| Formula | Space group | Case | Functional | Remark | Atomic volume [Å^3/atom] | experiment |
|---|---|---|---|---|---|---|
| LiNbO2 | P63/mmc | - | HSE | - | 9.4 | volume 9.66 Å³/atom (diffraction) |
| Mg2HfO4 | C2/m, monoclinic | - | MACE-MPA-0+D3(BJ) (machine-learned potential) | - | 12.9 | - |
| VNi | I4_1/amd, tetragonal | - | r²SCAN | - | 12.0 | - |
| WPt7 | Fm-3m, cubic | - | r²SCAN | - | 15.3 | - |
| ordered AuCd0.5Zn0.5 | P4/mmm, tetragonal | started as Cmmm | GGA-PBEsol | - | 17.0 | - |
| Hg4ZnSeTe4 | I-4m2, tetragonal | +1% biaxial strain in the (001) plane | r²SCAN | - | 33.1 | - |
| Hf4FeAl2O | P-3m1, trigonal | - | r²SCAN | doubtful | 16.7 | - |
| NbSe2 | Fmm2, orthorhombic | - | rVV10 | - | 23.0 | NbSe2 (P-6m2): volume 22.24 Å³/atom (diffraction) |
| LaZn2GaAl | Imm2 | at 2 GPa | GGA-PBEsol | - | 18.7 | - |
| A15 Nb3Au | - | -1.2% biaxial strain in the (001) plane | r²SCAN | - | 17.4 | unstrained Nb3Au (Pm-3n): volume 17.66 Å³/atom (diffraction) |
| GaIn3N3As | P3m1, trigonal | - | vdW-DF-cx | - | 17.5 | - |
| In5Al3P4Sb4 | R3m, rhombohedral | +1.6% biaxial strain in the (0001) plane | PET-OMat-S+D3(BJ) (machine-learned potential) | - | 28.5 | - |
| PtLi7 | Fm-3m | +3% biaxial strain in the (001) plane | GGA-PBEsol | - | 15.3 | - |
| HfAgF6 | P4/mmm, tetragonal | P4/mmm order with 33% unlike pairs | GGA-PBEsol | - | 19.7 | - |
| Sr6AgIn | I4/mmm, tetragonal | +0.75% uniaxial strain along [110] | r²SCAN | - | 43.8 | - |
| Zr8W | I4/mmm, tetragonal | +1% biaxial strain in the (001) plane | r²SCAN | - | 22.4 | - |